Calculated properties

Calculations on Ag3In in I4/mmm with DFT-LDA yield a density of electronic states g(E) within roughly 0.2 eV on either side of the Fermi level of 0.282 states/eV per atom and a ⟨v$_{F}$⟩ of 12.87 10⁵ m/s.
Experiment gives unstrained TiPbO3 (tetragonal perovskite, P4mm) a highest zone-centre phonon of 626.8 cm⁻¹ (ceramic, 300 K, unpolarised Raman). Calculations on TiPbO$_{3}$ in R3m (in the PbHfO$_{3}$ lattice) with GGA-PBEsol (remark: doubtful: two programs disagree under PBEsol; without LO-TO splitting) yield a highest Γ-point phonon frequency of 583 cm⁻¹.
With HSE, we obtain for CdTlFI$_{2}$ in P2$_{1}$/m (remark: doubtful) an electron effective mass of 0.54 m_e.
With DFT-LDA, we obtain for Ga$_{2}$Au$_{2}$SeTe$_{3}$ in C2 a heat of formation of -0.21 eV/atom.
With r²SCAN, we obtain for PbNa$_{2}$Se$_{2}$O$_{8}$ in R$\bar{3}$m a directional harmonic mean hole mass ⟨1/m$_{h}$*⟩⁻¹ of 2.095 m_e.
Calculations on Ta$_{2}$N in P6$_{3}$/mmc with r²SCAN (remark: without LO-TO splitting) yield a highest Γ-point phonon frequency of 584 cm⁻¹.
Calculations on Ag3Ga2 in P-3m1 with HSE yield a calculated energy band gap of 0.00 eV.
Calculations on ZnPbMg$_{2}$Se$_{4}$ in I$\bar{4}$2m with HISS+SOC (remark: without LO-TO splitting) yield a highest Γ-point phonon frequency of 270 cm⁻¹.
Calculations on GaIn$_{3}$P$_{3}$As in Cm (ε$_{biax}$ = -2.4% in the (001) plane) with SOGGA yield a calculated E$_{g}$^dir of 0.305 eV.
With DFT-LDA, we obtain for L12 SnNi$_{3}$ (remark: without LO-TO splitting) a highest Γ-point phonon frequency of 271 cm⁻¹.
With GGA-PBEsol, we obtain for NbGe in P6$_{3}$/mmc a heat of formation of -0.12 eV/atom.
With PBEsol+D3, we obtain for BSi$_{2}$P in I$\bar{4}$2d a calculated energy band gap of 0.27 eV.
Experimentally, Ti2S (Pnnm) has a volume of 14.72 Å³/atom (diffraction). With GFN1-xTB (tight binding), we obtain for Ti2S in P-3m1 an atomic volume of 16.8 Å^3/atom.
With GGA-PBEsol, we obtain for AuRu$_{2}$Y$_{3}$ in P4/mmm (+1.5% axial strain in the [100] direction) a lowest Γ-point phonon frequency excluding acoustic modes (imaginary reported as negative) of 58.23 cm⁻¹.
As measured, unstrained CuInS2 (chalcopyrite, I-42d) has a band gap of 1.53 eV (300 K). With HSE, we obtain for chalcopyrite CuInS2 in I-42d (+1% biaxial strain in the (001) plane) a calculated energy band gap of 1.25 eV.
Experimentally, unstrained NiSi2 (cubic, Fm-3m) has a density of 4.83 g/cm³ (298 K). With r²SCAN, we obtain for NiSi$_{2}$ in Fm$\bar{3}$m (+3% axial strain in the [110] direction) a volumetric mass density of 4.839 g cm⁻³, an average nearest-neighbour interatomic distance of 2.327 angstrom, a smallest first-neighbour distance of silicon of 2.327 angstrom, a longest Si bond length in the first coordination shell of 2.353 angstrom and an average transverse strain of -1.007 %.
Calculations on ZnMg$_{3}$S$_{4}$ in P$\bar{4}$3m with GGA-PBEsol (remark: without LO-TO splitting) yield a highest Γ-point phonon frequency of 340 cm⁻¹.
Calculations on WRuRhPt in Pmmm with PET-OMAD-S (machine-learned potential) (remark: without LO-TO splitting) yield a highest Γ-point phonon frequency of 206 cm⁻¹.
In the lab, Mo2B (I4/mcm) shows a volume of 12.15 Å³/atom (diffraction). Calculations on Mo$_{2}$B in P$\bar{3}$1m with PET-MAD-S 1.6 (machine-learned potential) yield an atomic volume of 13.1 Å^3/atom.
Calculations on ScLi$_{2}$BS$_{4}$ in I$\bar{4}$ with GGA-PBEsol yield a lowest Γ-point phonon frequency excluding acoustic modes (imaginary reported as negative) of 101.7 cm⁻¹, an average ε$_{∞}$ of 5.269, a static refractive index n(0) averaged over directions of 2.295 and an extraordinary minus ordinary refractive index of 0.060.
With GGA-PBEsol, we obtain for In$_{4}$BP$_{5}$ in R3m a bulk elastic modulus of 73 GPa.
With TPSS, we obtain for AlB4N5 in Imm2 (remark: doubtful) a directional harmonic mean hole mass ⟨1/m$_{h}$*⟩⁻¹ of 0.774 m_e.
Calculations on YGaO3 in Pcca with GGA-PBEsol yield a static k value of 22.3.
Calculations on CaBaS$_{2}$ in R$\bar{3}$m with r²SCAN yield an atomic volume of 27.9 Å^3/atom.